First-principles data

## ZnAs2 (zinc diarsenide) (P4_32_12)
PET-OMAD-S (machine-learned potential) results
formation energy from the elements: -0.1 eV/atom
experiment: ZnAs2 (P21/c): formation enthalpy -7.6 kcal/mol, or -0.11 eV/atom (298 K)

## Co1 Sn4 (I4_1/acd), (110) face, 6.5 Å thick film
HSE12 results
calculated VBM–CBM gap: 0.0 eV

## Ag6 Ba2 Sr1 (P6/mmm), Pb on the Ag site (PbAg), doped with 8.33% lead
TASK results
density of electronic states g(E) within roughly 0.4 eV on either side of the Fermi level: 0.408 states/eV per atom

## Ag1 Mn1 Zn1 (P4/nmm)
PET-OMat-S (machine-learned potential) results
remark: without LO-TO splitting
top zone-centre optical mode: 284 1/cm

## ZrPt2S2Se4 (Cm), sheet, 4 layers
HSE06+D3 results
remark: doubtful
VBM depth below vacuum: 6.1 eV

## MgCd4S3Te2 (I-4m2), (100) surface, 8.6 Å film
LDA results
remark: doubtful: it includes the strain energy of another functional's geometry
surface energy: 0.4 J m-2

## Ba2 Bi1 O6 Os1 (R-3)
r2SCAN+D3(BJ) results
remark: not the ground state
maximum atom-resolved spin moment: 1.616 Bohr magnetons

## Ti6AuAs2 (P-62m)
SOGGA results
remark: doubtful: it includes the strain energy of another functional's geometry
formation energy from the elements: -0.7 eV/atom

## Ga2AlBAs4 (Cm), neutral Al-on-B antisite, 48-atom cell
r2SCAN results
calculated widest DOS gap near the Fermi level E_F: 0.986 eV
calculated occupied-unoccupied gap: 0.986 eV

## Al2SbP (P-4m2)
B3LYP+SOC results
polycrystalline shear modulus in the Voigt-Reuss-Hill approximation: 41.88 GPa
E_VRH: 103.1 GPa
Poisson's ratio ν_H in the Hill approximation: 0.231
polycrystalline longitudinal sound velocity: 5.945 km s⁻¹
transverse wave speed c_T in a polycrystalline solid: 3.516 km s⁻¹
Debye temperature derived from elastic moduli: 394.8 K

## Hf2 N5 V1 Zr2 (C2/m)
HSE06 results
net spin moment: 0.2 μB per atom

## NiAs-type CoSb (P63/mmc), Ga substituting for Sb, 1 in 16
r2SCAN results
ΔE_sub: 0.3 eV

## SnSSe (P63mc), neutral Se vacancy, 24-atom cell
HSE06+D3(BJ) results
calculated widest DOS gap near the Fermi level E_F: 0.911 eV
calculated occupied-unoccupied gap: 0.911 eV
experiment: SnSSe (alloy, P-3m1): band gap 1.59 eV (nanostructure, diffuse reflectance)

## Co3 Ni2 Si5 (P4/mmm)
HSE06 results
calculated VBM–CBM gap: 0.0 eV

## S3 Sb1 Y1 (P2_1/m), (010) face, 10.1 Å thick film
HISS results
electron affinity: 3.3 eV

## NiAs-type SnCu, Ga on the Sn site (GaSn), substituted fraction x = 1/16
HSE06 results
ΔE_sub: 0.1 eV